First-principles data

Ca₄MgRh (C2/c) was studied in r²SCAN, where its bare conduction-electron plasma energy E_p equals 3.10 eV, its lowest bare plasma energy over all polarisations equals 3.00 eV, its lowest plasmon frequency equals 9.39 eV, its Q_LSP (−ε′/ε″) at 633 nm equals 1.1, its solar absorptivity of the opaque material equals 33 % and its luminous transmittance of a 10 nm thick film equals 50 %. PdPt₂Bi₂ (R-3m) was studied in r²SCAN, where its bare conduction-electron plasma energy E_p equals 6.72 eV, its lowest bare plasma energy over all polarisations equals 5.22 eV, its lowest plasmon frequency equals 13.32 eV, its Q_LSP (−ε′/ε″) at 633 nm equals 0.69, its solar absorptivity of the opaque material equals 30 % and its luminous transmittance of a 10 nm thick film equals 26 %. Hf₂Zn₂In (Cmmm) was studied in r²SCAN, where its bare conduction-electron plasma energy E_p equals 3.69 eV, its lowest bare plasma energy over all polarisations equals 3.31 eV, its lowest plasmon frequency equals 15.62 eV, its solar absorptivity of the opaque material equals 46 %, its luminous transmittance of a 10 nm thick film equals 23 % and its hyperbolic bandwidth equals 0.00 eV. Within r²SCAN, rock-salt VN (Fm-3m) is found to have a bare conduction-electron plasma energy E_p of 5.32 eV, a lowest plasmon frequency of 12.50 eV, a solar absorptivity of the opaque material of 43 %, a luminous transmittance of a 10 nm thick film of 36 % and an average interband ε₂ between 800 and 2500 nm of 21. When VN (Fm-3m) is measured, the plasma energy is 8.04 eV (film, 295 K, Drude-Lorentz fit to published optical spectra). Ni₂RhSe₆ (C2/m) was studied in r2SCAN+rVV10, where its bare conduction-electron plasma energy E_p equals 3.26 eV, its lowest bare plasma energy over all polarisations equals 2.63 eV, its lowest plasmon frequency equals 21.34 eV, its Q_LSP (−ε′/ε″) at 633 nm equals 0.31, its solar absorptivity of the opaque material equals 41 % and its luminous transmittance of a 10 nm thick film equals 26 %. Within r²SCAN, CaLa3Pt8 (R3m) is found to have a bare conduction-electron plasma energy E_p of 3.29 eV, a lowest plasmon frequency of 12.06 eV, a Q_LSP (−ε′/ε″) at 633 nm of 0.19, a solar absorptivity of the opaque material of 41 %, a luminous transmittance of a 10 nm thick film of 24 % and a hyperbolic bandwidth of 0.00 eV. Within r²SCAN, MgPdGa5 (P4/mmm) is found to have a bare conduction-electron plasma energy E_p of 7.08 eV, a lowest plasmon frequency of 13.86 eV, a Q_LSP (−ε′/ε″) at 633 nm of 0.96, a solar absorptivity of the opaque material of 22 %, a luminous transmittance of a 10 nm thick film of 16 % and a hyperbolic bandwidth of 0.00 eV. CaTeSe2 (P4/mmm) was studied in r2SCAN+rVV10, where its bare conduction-electron plasma energy E_p equals 7.96 eV, its lowest bare plasma energy over all polarisations equals 7.83 eV, its lowest plasmon frequency equals 3.60 eV, its above-plasmon transparency window width equals 0.00 eV, its Q_LSP (−ε′/ε″) at 633 nm equals 12 and its solar absorptivity of the opaque material equals 9 %. Within r²SCAN, Ca₈AgSn₂ (C2/m) is found to have a bare conduction-electron plasma energy E_p of 2.28 eV, a lowest bare plasma energy over all polarisations of 1.88 eV, a lowest plasmon frequency of 10.69 eV, a Q_LSP (−ε′/ε″) at 633 nm of 0.10, a solar absorptivity of the opaque material of 48 % and a luminous transmittance of a 10 nm thick film of 38 %. Within r²SCAN, MoMn₂GaN (P4/mmm) is found to have a bare conduction-electron plasma energy E_p of 2.51 eV, a lowest plasmon frequency of 15.24 eV, a solar absorptivity of the opaque material of 46 %, a luminous transmittance of a 10 nm thick film of 21 % and an average interband ε₂ between 800 and 2500 nm of 35. CaMg₂AgAu₄ (R-3m) was studied in r²SCAN, where its bare conduction-electron plasma energy E_p equals 5.81 eV, its lowest bare plasma energy over all polarisations equals 4.77 eV, its lowest plasmon frequency equals 7.87 eV, its Q_LSP (−ε′/ε″) at 633 nm equals 1.2, its solar absorptivity of the opaque material equals 24 % and its luminous transmittance of a 10 nm thick film equals 32 %. Within r²SCAN, Ba3GaGe3 (Imm2) is found to have a bare conduction-electron plasma energy E_p of 2.52 eV, a lowest bare plasma energy over all polarisations of 0.84 eV, a lowest plasmon frequency of 10.80 eV, a solar absorptivity of the opaque material of 58 %, a luminous transmittance of a 10 nm thick film of 31 % and a hyperbolic bandwidth of 0.21 eV. Within r²SCAN, MnNiCuGa (F-43m) is found to have a bare conduction-electron plasma energy E_p of 6.38 eV, a lowest plasmon frequency of 14.89 eV, a Q_LSP (−ε′/ε″) at 633 nm of 0.21, a solar absorptivity of the opaque material of 41 %, a luminous transmittance of a 10 nm thick film of 37 % and an average interband ε₂ between 800 and 2500 nm of 11. TiV8W3 (P3m1) was studied in r²SCAN, where its bare conduction-electron plasma energy E_p equals 3.18 eV, its lowest bare plasma energy over all polarisations equals 2.16 eV, its lowest plasmon frequency equals 21.44 eV, its solar absorptivity of the opaque material equals 39 %, its luminous transmittance of a 10 nm thick film equals 12 % and its hyperbolic bandwidth equals 0.00 eV. Within r²SCAN, chromium(II) hydride (I4/mmm) is found to have a bare conduction-electron plasma energy E_p of 2.55 eV, a lowest bare plasma energy over all polarisations of 2.44 eV, a lowest plasmon frequency of 7.40 eV, a solar absorptivity of the opaque material of 54 %, a luminous transmittance of a 10 nm thick film of 31 % and a hyperbolic bandwidth of 0.00 eV. LaPdGa₄ (Cmcm) was studied in r²SCAN, where its bare conduction-electron plasma energy E_p equals 4.52 eV, its lowest bare plasma energy over all polarisations equals 3.72 eV, its lowest plasmon frequency equals 13.70 eV, its Q_LSP (−ε′/ε″) at 633 nm equals 0.46, its solar absorptivity of the opaque material equals 33 % and its luminous transmittance of a 10 nm thick film equals 19 %. La₄BiPTe₂ (P2/m) was studied in r2SCAN+rVV10, where its bare conduction-electron plasma energy E_p equals 3.14 eV, its lowest bare plasma energy over all polarisations equals 2.91 eV, its lowest plasmon frequency equals 1.28 eV, its above-plasmon transparency window width equals 0.00 eV, its solar absorptivity of the opaque material equals 65 % and its luminous transmittance of a 10 nm thick film equals 54 %. Ti₅Ir₆Zn (Immm) was studied in r²SCAN, where its bare conduction-electron plasma energy E_p equals 4.22 eV, its lowest bare plasma energy over all polarisations equals 2.78 eV, its lowest plasmon frequency equals 13.48 eV, its solar absorptivity of the opaque material equals 43 %, its luminous transmittance of a 10 nm thick film equals 15 % and its hyperbolic bandwidth equals 0.00 eV. Ru₃Ir (P6₃/mmc) was studied in r²SCAN, where its bare conduction-electron plasma energy E_p equals 8.28 eV, its lowest bare plasma energy over all polarisations equals 8.02 eV, its lowest plasmon frequency equals 10.77 eV, its solar absorptivity of the opaque material equals 28 %, its luminous transmittance of a 10 nm thick film equals 6 % and its hyperbolic bandwidth equals 0.00 eV. ScPd₂Zn₂ (C2/m) was studied in r²SCAN, where its bare conduction-electron plasma energy E_p equals 4.72 eV, its lowest bare plasma energy over all polarisations equals 4.37 eV, its lowest plasmon frequency equals 12.01 eV, its Q_LSP (−ε′/ε″) at 633 nm equals 0.35, its solar absorptivity of the opaque material equals 40 % and its luminous transmittance of a 10 nm thick film equals 31 %. Sc₃IrGa₃Si₂ (P-62m) was studied in r²SCAN, where its bare conduction-electron plasma energy E_p equals 2.95 eV, its lowest bare plasma energy over all polarisations equals 2.88 eV, its lowest plasmon frequency equals 15.78 eV, its solar absorptivity of the opaque material equals 51 %, its luminous transmittance of a 10 nm thick film equals 22 % and its hyperbolic bandwidth equals 0.00 eV. Within r²SCAN, ScMg₃ (P4/mmm) is found to have a bare conduction-electron plasma energy E_p of 4.69 eV, a lowest bare plasma energy over all polarisations of 4.27 eV, a lowest plasmon frequency of 11.49 eV, a Q_LSP (−ε′/ε″) at 633 nm of 0.34, a solar absorptivity of the opaque material of 36 % and a luminous transmittance of a 10 nm thick film of 27 %. La3P2S (Immm) was studied in r2SCAN+rVV10, where its bare conduction-electron plasma energy E_p equals 3.80 eV, its lowest bare plasma energy over all polarisations equals 3.74 eV, its lowest plasmon frequency equals 1.28 eV, its above-plasmon transparency window width equals 0.46 eV, its solar absorptivity of the opaque material equals 63 % and its luminous transmittance of a 10 nm thick film equals 57 %. Within r²SCAN, Ta₄SiB (P4/mcc) is found to have a bare conduction-electron plasma energy E_p of 3.81 eV, a lowest bare plasma energy over all polarisations of 3.01 eV, a lowest plasmon frequency of 21.94 eV, a solar absorptivity of the opaque material of 45 %, a luminous transmittance of a 10 nm thick film of 20 % and a hyperbolic bandwidth of 0.00 eV. Within r²SCAN, KAu₅ (P6/mmm) is found to have a bare conduction-electron plasma energy E_p of 5.58 eV, a lowest bare plasma energy over all polarisations of 4.90 eV, a solar absorptivity of the opaque material of 41 %, a luminous transmittance of a 10 nm thick film of 33 %, a hyperbolic bandwidth of 0.39 eV and an average interband ε₂ between 800 and 2500 nm of 10. MgNiIrSn (I-4m2) was studied in r²SCAN, where its bare conduction-electron plasma energy E_p equals 5.65 eV, its lowest bare plasma energy over all polarisations equals 4.41 eV, its lowest plasmon frequency equals 16.90 eV, its Q_LSP (−ε′/ε″) at 633 nm equals 0.12, its solar absorptivity of the opaque material equals 41 % and its luminous transmittance of a 10 nm thick film equals 30 %. Within r²SCAN, MgPd₂Sn₂ (Pmmn) is found to have a bare conduction-electron plasma energy E_p of 5.47 eV, a lowest bare plasma energy over all polarisations of 3.95 eV, a lowest plasmon frequency of 13.52 eV, a Q_LSP (−ε′/ε″) at 633 nm of 0.46, a solar absorptivity of the opaque material of 35 % and a luminous transmittance of a 10 nm thick film of 28 %. Within r²SCAN, TiRh4Ir (Cmmm) is found to have a bare conduction-electron plasma energy E_p of 5.33 eV, a lowest bare plasma energy over all polarisations of 4.32 eV, a lowest plasmon frequency of 9.69 eV, a Q_LSP (−ε′/ε″) at 633 nm of 0.36, a solar absorptivity of the opaque material of 27 % and a luminous transmittance of a 10 nm thick film of 10 %. Sc₃Ru₂RhGa₃ (P-62m) was studied in r²SCAN, where its bare conduction-electron plasma energy E_p equals 3.19 eV, its lowest plasmon frequency equals 14.89 eV, its solar absorptivity of the opaque material equals 42 %, its luminous transmittance of a 10 nm thick film equals 26 %, its hyperbolic bandwidth equals 0.00 eV and its average interband ε₂ between 800 and 2500 nm equals 47. ordered Ba₀.₅Sr₀.₅NiAs₂ (Amm2) was studied in r²SCAN, where its bare conduction-electron plasma energy E_p equals 3.40 eV, its lowest bare plasma energy over all polarisations equals 2.05 eV, its lowest plasmon frequency equals 14.28 eV, its Q_LSP (−ε′/ε″) at 633 nm equals 0.05, its solar absorptivity of the opaque material equals 47 % and its luminous transmittance of a 10 nm thick film equals 37 %. Within r²SCAN, Sr2Zn2In (Cmmm) is found to have a bare conduction-electron plasma energy E_p of 4.87 eV, a lowest bare plasma energy over all polarisations of 2.89 eV, a lowest plasmon frequency of 10.41 eV, a Q_LSP (−ε′/ε″) at 633 nm of 0.79, a solar absorptivity of the opaque material of 32 % and a luminous transmittance of a 10 nm thick film of 44 %. Y6Ni13Al4 (Im-3m) was studied in r²SCAN, where its bare conduction-electron plasma energy E_p equals 2.72 eV, its lowest plasmon frequency equals 13.84 eV, its Q_LSP (−ε′/ε″) at 633 nm equals 0.34, its solar absorptivity of the opaque material equals 39 %, its luminous transmittance of a 10 nm thick film equals 24 % and its average interband ε₂ between 800 and 2500 nm equals 45.